Computed values

When an As substitutional on S in orthorhombic Al2BaS2Se2 (Cccm) (1 in every 8 substituted) is calculated with DFT-r2SCAN, the substitution energy E_sub is 2.97 eV. We ran DFT-r2SCAN on cubic Nb4GeSe8 (F-43m) and found that its volume per atom is 22.4 Å³/atom. When a tetragonal zinc telluride(100) slab (P42/mnm) (11.1 Å thick layer) is calculated with r²SCAN+SOC, the computed VBM–CBM gap is 1.94 eV. In experiments on bulk ZnTe (F-43m), the band gap is 2.28 eV (298 K). When a Ge substitutional on C in trigonal Ti3SiCN (P-3m1) (1 in every 8 substituted) is calculated with r²SCAN+rVV10, the substitution energy E_sub is 4.63 eV. We ran r²SCAN+SOC on W2Mo3AlN6 (P3m1) and found that its mean density of states in a window of roughly ±0.4 eV centred on EF is 0.554 states/eV per atom. When the (100) surface of YBiV2O8 (I-4m2) (10.8 Å film) is calculated with DFT-r2SCAN, the ionization potential is 7.47 eV. When a neutral Rb interstitial in cubic VRb2Br6 (Fm-3m) (36-atom supercell, referenced to the pure elements) is calculated with DFT (LDA), the formation energy E_f is -1.30 eV. When the neutral Al vacancy (site 1 of 6) in monoclinic Al6AsSb5 (Cm) (48-atom supercell, referenced to the pure elements) is calculated with DFT-r2SCAN (remark: doubtful), the formation energy E_f is 2.98 eV. When an orthorhombic GaCu2Ni3(100) slab (Cmmm) (11.0 Å thick layer) is calculated with r²SCAN+rVV10, the E_surf is 2.35 J/m^2. We ran DFT-PBEsol on LiMgInO3 (Imm2) and found that its volume per atom is 10.3 Å³/atom. We ran DFT-r2SCAN on neutral antisite Cu on the Ni sublattice in tetragonal CuNiV2 (P4/mmm) (cell size N_atoms = 36) and found that its mean density of states in a window of roughly ±0.4 eV centred on EF is 0.968 states/eV per atom. When a cubic AuSb(110) slab (Fm-3m) (8.0 Å thick layer) is calculated with DFT-PBEsol, the E_surf is 0.71 J/m^2. We ran DFT-PBEsol on the neutral K vacancy (site 2 of 2) in monoclinic TlNaK2I4 (P2/m) (32-atom supercell, referenced to the pure elements) and found that its formation energy E_f is 3.60 eV. We ran LAK on a hexagonal cesium magnesium bromide(10-10) slab (P63/mmc) (6.5 Å thick layer) and found that its E_vac − E_CBM is 1.03 eV. When a sheet of Hf5S6Se4 (C2/m) (2 layers) is calculated with HSE06+D3(BJ), the computed VBM–CBM gap is 1.61 eV. In the lab, bulk HfS1.2Se0.8 (alloy, CdI2-type layered hexagonal, P-3m1) shows a band gap of 1.66 eV (300 K, optical absorption). We ran DFT-r2SCAN on monoclinic Nb5HfC4 (C2/m) and found that its mean density of states in a window of roughly ±0.2 eV centred on EF is 0.374 states/eV per atom. We ran MS2 on monoclinic RhPdCaGeP (C2) and found that its computed VBM–CBM gap is 0.00 eV. We ran DFT-PBEsol on monoclinic PdTe5 (P2/m) and found that its computed VBM–CBM gap is 0.00 eV. We ran MVS on a neutral H interstitial in monoclinic ordered Sc0.875Ga0.125N (C2/m) (cell size N_atoms = 32) and found that its computed largest eigenvalue gap in the neighborhood of the Fermi level is 0.708 eV and its computed E_gap (HOMO-LUMO) is 0.000 eV. We ran DFT-PBEsol on neutral antisite Cu on the Ge sublattice in trigonal Cu2YBaGe2 (P-3m1) (24-atom supercell, referenced to the pure elements) and found that its formation energy E_f is 1.58 eV. When monoclinic VTaCs2Cl12 (P2/m) is calculated with vdW-DF-C09 (remark: doubtful: it relaxed to a cell whose proportions differ from the given one's by over 8%), the orientationally averaged effective hole mass (harmonic average) is 1.811 m0, the highest phonon frequency at q = 0 for the cell used in the calculation is 383.2 cm⁻¹ and the mixing energy relative to CsVCl6 and CsTaCl6 in the C2/m structure is 2.412 meV atom⁻¹. We ran HSE06+D3(BJ) on triclinic Sn3HfSe8 (P-1) and found that its computed E_gap (HOMO-LUMO) is 0.050 eV. When a trigonal Be2LiNaP2(11-20) slab (P-3m1) (9.1 Å thick layer) is calculated with DFT-PBEsol, the mean NN distance is 2.313 Å, the vertical distance between the film's topmost and bottommost nuclei is 7.430 Å and the minimum distance between any two atoms is 2.078 Å. When the (100) surface of YRh2Zn4 (P42/mnm) (14.7 Å film) is calculated with DFT-r2SCAN, the vacuum work function is 4.11 eV. When a S substitutional on O in hexagonal La5Si3O (P63/mcm) (1 in every 4 substituted) is calculated with DFT-r2SCAN, the a-axis length is 8.972 Å, the c lattice constant is 6.853 Å, the ⟨d⟩ from the doped site to its 6 NNs is 2.875 Å and the ΔV/V (per-atom volumes) is 2.494 %. We ran r²SCAN+SOC on Se substituting for As in BaAg4As2 (P42/mnm) (1 in 8) and found that its mean density of states in a window of roughly ±0.4 eV centred on EF is 0.198 states/eV per atom. We ran rVV10 on a Cd substitutional on Hg in montroydite (mercuric oxide) (1 in every 16 substituted) and found that its computed largest eigenvalue gap in the neighborhood of the Fermi level is 0.887 eV and its computed E_gap (HOMO-LUMO) is 0.887 eV. In the lab, undoped HgO (Pnma) shows a band gap of 2.21 eV (300 K). When orthorhombic Ba5P4 (Cmce) is calculated with DFT-PBEsol, the volume per atom is 31.3 Å³/atom. Experimentally, Ba5P4 (Pnma) has a volume of 32.10 Å³/atom (diffraction). When NbAu2 (P6/mmm) is calculated with vdW-DF2, the mean density of states in a window of roughly ±0.4 eV centred on EF is 0.401 states/eV per atom. When an Al substitutional on Co in tetragonal GaCoV2 (P4/mmm) (1 in every 8 substituted) is calculated with r²SCAN+rVV10, the mean density of states in a window of roughly ±0.4 eV centred on EF is 0.721 states/eV per atom, the spin polarization P close to the Fermi level is 8.56 %, the total spin magnetic moment of the cell is 13.04 Bohr magnetons and the max. atomic spin moment ms is 1.617 Bohr magnetons. We ran r²SCAN+D3(BJ) on MgZrZn2 (Fm-3m) and found that its computed VBM–CBM gap is 0.00 eV. When the neutral Ca vacancy (site 3 of 4) in orthorhombic Sn2Ca7GeN2 (Cmmm) (cell size N_atoms = 24) is calculated with r²SCAN+SOC, the mean density of states in a window of roughly ±0.4 eV centred on EF is 0.398 states/eV per atom.